Simulation summary

According to DFT-r2SCAN, monoclinic Co₂Rh₃ (space group #12) has a V/N of 12.9 Å^3/atom.
According to DFT-r2SCAN, trigonal Nb₄Ga₂CN (space group #164) has a V/N of 14.1 Å^3/atom.
According to r2SCAN+rVV10, KN2SO2F5 (space group P21/m) has a V/N of 12.6 Å^3/atom.
At the DFT-r2SCAN level, orthorhombic HfZrAuN (space group #63) shows a V/N of 15.8 Å^3/atom.
At the DFT-r2SCAN level, tetragonal Pt₂ZnGa (space group #123) shows a V/N of 14.4 Å^3/atom.
At the DFT-r2SCAN level, monoclinic Li₂Ag₂MgCl₆ (space group #12) shows a V/N of 20.6 Å^3/atom.
At the DFT-r2SCAN level, Ca3Cu3(AsO4)4 (space group C2) shows a V/N of 13.5 Å^3/atom. As measured, Ca3Cu3(AsO4)4 (P21/c) has a volume of 12.87 Å³/atom (diffraction).
At the r2SCAN+rVV10 level, trigonal TlAsO₃ (space group #163) shows a V/N of 15.6 Å^3/atom.